r²SCAN+rVV10 predicts that LuOs2As2 [I4/mmm] has a formation enthalpy of -0.35 eV/atom.
r²SCAN+rVV10 gives CsRb2BN2 [#63] a formation enthalpy of -0.56 eV/atom.
r²SCAN+rVV10 predicts that terbium aluminum chloride (TbAlCl6) [#148] has a formation enthalpy of -2.21 eV/atom.
HSE06+D3 gives CdGa2S4 [P-42m] a formation enthalpy of -0.81 eV/atom.
r²SCAN gives Pt3Al [Fm-3m] a formation enthalpy of -0.49 eV/atom. In the lab, Pt3Al (P4/mbm) shows a formation enthalpy of -280 kJ/mol, or -0.7255 eV/atom (quoted from the de Boer 1988 and Pretorius 1991 compilations).
r²SCAN gives Sc2Mg2Rh7P6 [Pn-3m] a formation enthalpy of -1.02 eV/atom.
r²SCAN predicts that Ni4As3Te2 [R3m] has a formation enthalpy of -0.27 eV/atom.
r²SCAN+rVV10 gives matlockite (PbClF) a formation enthalpy of -2.09 eV/atom. As measured, PbClF (P4/nmm) has a formation enthalpy of -534.7 kJ/mol, or -1.847 eV/atom (298 K).
r²SCAN predicts that intermetallic LiRuGa2 [#225] has a formation enthalpy of -0.36 eV/atom.
r²SCAN+rVV10 predicts that calcium nitride (CaN) [#12] has a formation enthalpy of -0.91 eV/atom.
r²SCAN+rVV10 predicts that LuSI [#59] has a formation enthalpy of -2.00 eV/atom.
r²SCAN predicts that bismuth scandium oxide (BiScO3) [#148] has a formation enthalpy of -2.50 eV/atom.